Calculated properties

Q: What does r2SCAN meta-GGA give for La2In [P63/mmc, #194] (without spin polarization)?
A: The volume is 32.8 Å³ per atom.

Q: What does r2SCAN+rVV10 give for SrAg5 [P6/mmm]?
A: The density is 8.19 g/cm³, the energy above competing phases is -21 meV/atom, the cohesive energy is 3.13 eV/atom and the states at Fermi level is 0.37 per eV per atom.
In experiments on SrAg5 (P6/mmm), the density is 8.16 g/cm³ (hexagonal).

Task: estimate the r2SCAN meta-GGA result for Cu2Ga2TeSe3 [C2].
Answer: electronic permittivity by r2SCAN 10.14

Task: estimate the r2SCAN+rVV10 result for a (105)-oriented surface of La2GeS [I41/amd, #141].
Answer: surface energy 1.02 J/m²

Q: What does r2SCAN meta-GGA give for a (010)-oriented surface of Ti4N [Cmmm, #65]?
A: The work function is 3.87 eV.

Task: estimate the an estimate of Ce³⁺'s light (r2SCAN+U ΔSCF and a learned potential's force constants, scaled to measurement) result for Gd2SiO5 [P21/c].
Answer: estimated energy of Ce³⁺'s 5d-4f emission 2.87 eV

Q: What does the study of a defect (r2SCAN, against HSE06's band edges, with one trapped carrier's self-interaction removed) give for interstitial B in Zr5Ti7O24 [Pc]?
A: The defect's formation energy in mid-gap, under the growth that favours it is -2.39 eV and the interstitial's formation energy in mid-gap, from its element is -2.99 eV.

Q: What does r2SCAN+rVV10 give for Sn5Te7 [C2/m, #12]?
A: The volume is 32.5 Å³ per atom.

Task: estimate the r2SCAN meta-GGA result for Mg4In2N [I41/amd].
Answer: shear modulus 50 GPa and Young's modulus 119 GPa

Task: estimate the r2SCAN+rVV10 result for TlPb4Se5 [I4/mmm, #139].
Answer: density 8.30 g/cm³, energy above competing phases 14 meV/atom, cohesive energy 3.42 eV/atom and states at Fermi level 0.17 per eV per atom

Task: estimate the r2SCAN meta-GGA result for Zr8MnCu [P-3m1, #164].
Answer: volume 22.0 Å³ per atom

Task: estimate the r2SCAN meta-GGA result for a (11-1)-oriented surface of Mg17Al11Si [Cm, #8] (remark: on the Mg2AlSi side of (11−1), N next to Mg, H to Mg and Si).
Answer: barrier to splitting adsorbed NH3 in r2SCAN 1.23 eV, barrier to splitting gaseous NH3 in r2SCAN 0.26 eV and transition-state energy for splitting NH3 in r2SCAN 0.263 eV

Task: estimate the r2SCAN+U result for NiFeV4O12 [C2, #5].
Answer: formation energy -2.15 eV per atom

Q: What does r2SCAN meta-GGA give for a (010)-oriented surface of Ca3Ga3Al2 [Cmcm, #63]?
A: The adsorption energy of whole CH4 in r2SCAN is -0.16 eV.

Task: estimate the the study of doping limits (r2SCAN, against HSE06's band edges) result for BaMgO2 [Pnma, #62].
Answer: n-type doping limit below the conduction-band bottom 0.07 eV and p-type doping limit above the valence-band top 0.40 eV

Q: What does r2SCAN+rVV10 give for a (101)-oriented surface of chalcopyrite CuGaS2?
A: The surface energy is 0.75 J/m².

Task: estimate the HSE06 with spin-orbit coupling where it matters, at 300 K result for MgSn(BO3)2 [R-3, #148].
Answer: density-of-states mass of the electrons in HSE06 0.73 mₑ

Task: estimate the HSE06, as a correction to r2SCAN+rVV10 result for a (103)-oriented surface of AgCuAl2S4 [I-42m, #121].
Answer: ionisation energy by HSE06 6.02 eV and electron affinity by HSE06 at the most stable face 3.41 eV

Q: What does RPBE give for the (0001) surface of FeNb4S8 [P63/mmc]?
A: The adsorption energy of H by RPBE is 0.25 eV, the adsorption energy of OH by RPBE is -0.54 eV and the adsorption energy of H less that of OH by RPBE is 0.79 eV.

Task: estimate the the study of a defect in HSE06 (with r2SCAN+rVV10's lattice and size correction) result for Hf incorporated on the Sr sublattice (Hf(Sr)) in SrIn2Te2Se2 [Cccm, #66].
Answer: defect's deepest level by HSE06, from the nearer band edge 0.94 eV

Q: What does r2SCAN+rVV10 give for a (21-34)-oriented surface of Bi2AsTe [R-3m, #166]?
A: The work function is 4.41 eV.

Task: estimate the HSE06 hybrid DFT result for Li2TeO3 [C2/c, #15].
Answer: theoretical least direct gap 4.99 eV

Q: What does r2SCAN meta-GGA give for CaSc2O4 [Cmcm]?
A: The volume is 11.8 Å³ per atom.
Experiment gives CaSc2O4 (Pnma) a volume of 11.80 Å³/atom (diffraction).

Task: estimate the r2SCAN meta-GGA result for a (211)-oriented surface of ZrTaCo4 [F-43m, #216].
Answer: surface energy 2.55 J/m²